r²SCAN+rVV10 run on YCd₃ (space group #225), at 3 GPa finished: volume per atom = 21.4 A^3/atom [experimental value: YCd3 (Fm-3m) at ambient pressure: volume 25.45 Å³/atom (diffraction)]
vdW-DF-cx run on KPbCl₃ (space group #221) finished: CBM effective mass = 0.25 m₀
DFT-PBE run on Ga₂AlPAs₂ (space group #44), +1% biaxial strain in the (001) plane, other dimensions held (remark: without LO-TO splitting) finished: highest Γ-point phonon frequency = 392 1/cm
DFT-PBEsol run on Ti₂Nb₂CN₃ (space group #47), +2% biaxial strain in the (100) plane (remark: doubtful: the k-mesh, or the interpolation on it, may be too coarse) finished: mean density of states in a window of roughly ±0.2 eV centred on E_F = 0.403 states/eV per atom
DFT-PBEsol run on CdZnW2O8 (space group P2), +3% biaxial strain in the (010) plane, other dimensions held (remark: doubtful) finished: hole conductivity effective mass (directional harmonic mean) = 2.250 m₀
DFT-PBEsol run on CuGaO2 (space group Cmc21) finished: calculated energy gap = 0.00 eV [experimental value: CuGaO2 (phase not stated): optical gap 3.6 eV (direct absorption edge, at F and L points)]
PW91 run on Rh₃Te₈ (space group #148), -1.5% uniaxial strain along [1-100] finished: volume per atom = 25.2 A^3/atom
MACE-MPA-0 (machine-learned potential) run on ScCuOTe (space group #25) (remark: doubtful: it relaxed to a cell whose proportions differ from the given one's by over 8%) finished: bulk modulus B_0 = 77 GPa